At the BEEF-vdW level, LuSbO4 (space group C2/c) shows a ΔEf of -2.38 eV per atom.
At the DFT (LDA) level, LiNi2IO6 (space group R3) (remark: doubtful: it includes the strain energy of another functional's geometry) shows a ΔEf of -1.09 eV per atom.
According to DFT (PBEsol), TiZrGe2As2 (space group P4mm) has a ΔEf of -0.71 eV per atom.
At the hybrid DFT (HSE06) level, In3AlN3P (space group Cm) shows a ΔEf of -0.21 eV per atom.
At the DFT (PBEsol) level, indium antimonate (InSbO4) (space group F-43m) shows a ΔEf of -1.09 eV per atom.
At the TM level, TiBiS2 (space group P-6m2) shows a ΔEf of -1.04 eV per atom.
According to BEEF-vdW, SrCuGe2 (space group R-3m) has a ΔEf of -0.31 eV per atom.
According to PET-MAD-S 1.6 (machine-learned potential), MgLaCuGa (space group F-43m) has a ΔEf of -0.35 eV per atom.
According to hybrid DFT (HSE06), CaAs2 (space group P21/m) has a ΔEf of -0.81 eV per atom.
According to RPA@r2SCAN, ReTiB2 (space group Amm2) has a ΔEf of -0.70 eV per atom.
According to DFT (LDA), Nb5VSn2 (space group P-4m2) (remark: doubtful: it includes the strain energy of another functional's geometry) has a ΔEf of -0.16 eV per atom.
According to TM, AuAsS (space group Pnma) (remark: doubtful: it includes the strain energy of another functional's geometry) has a ΔEf of 0.14 eV per atom.
According to MACE-MPA-0 (machine-learned potential), BaPbO3 (space group Imma) has a ΔEf of -1.85 eV per atom.
At the hybrid DFT (HSE06) level, K2Pt3Te4 (space group Fmmm) shows a ΔEf of -0.77 eV per atom.
At the hybrid DFT (HSE06) level, HgInPTe (space group R3m) shows a ΔEf of -0.25 eV per atom.
According to DFT (r2SCAN), BaLa2ZnTe5 (space group I4/mcm) has a ΔEf of -1.60 eV per atom.
According to DFT (r2SCAN), Na2CdGeSe3S (space group Cm) has a ΔEf of -0.87 eV per atom.
According to OFR2, Ca2Zn2AsS2Cl (space group Imm2) (remark: doubtful: it includes the strain energy of another functional's geometry) has a ΔEf of -1.22 eV per atom.
According to PET-OMat-S (machine-learned potential), ZrAg5 (space group Cmmm) has a ΔEf of 0.03 eV per atom.
According to rev-vdW-DF2, Ti2Pd3 (space group C2/m) (remark: doubtful: it includes the strain energy of another functional's geometry) has a ΔEf of -0.58 eV per atom.
At the SCAN+rVV10 level, TaNi6Ga (space group P-6m2) shows a ΔEf of -0.27 eV per atom.
At the DFT (r2SCAN) level, CuScBiCrO6 (space group Cm) shows a ΔEf of -1.97 eV per atom.
According to DFT (LDA), InCu3 (space group P-6m2) has a ΔEf of 0.24 eV per atom.
At the DFT (r2SCAN) level, Sn5Ge2Si3 (space group Imm2) shows a ΔEf of 0.13 eV per atom.
At the DFT (PBEsol) level, Mg2Pb5Se2Te5 (space group R3m) shows a ΔEf of -0.38 eV per atom.
According to DFT (LDA), barium disilicide (BaSi2) (space group P63/mmc) has a ΔEf of -0.44 eV per atom. Experiment gives BaSi2 (Pnma) a formation enthalpy of -140 kJ/mol (powder, Knudsen effusion vapour pressures).
According to DFT (LDA), Sr4Mg4Si3Ge (space group Pm) has a ΔEf of -0.49 eV per atom.
According to MACE-MPA-0 (machine-learned potential), Ti6Ru2ZnCd3 (space group I4mm) (remark: doubtful: it relaxed to a cell whose proportions differ from the given one's by over 8%) has a ΔEf of -0.21 eV per atom.
At the r2SCAN+D4 level, GaAlP2 (space group Pmm2) shows a ΔEf of -0.63 eV per atom.
According to DFT (r2SCAN), Ga3Al2Bi2Sb3 (space group C2) has a ΔEf of -0.15 eV per atom.
At the DFT (r2SCAN) level, Rb2SiH6 (space group Fm-3m) shows a ΔEf of -0.26 eV per atom.
At the DFT (PBEsol) level, CaNi2As2 (space group I4/mmm) shows a ΔEf of -0.71 eV per atom.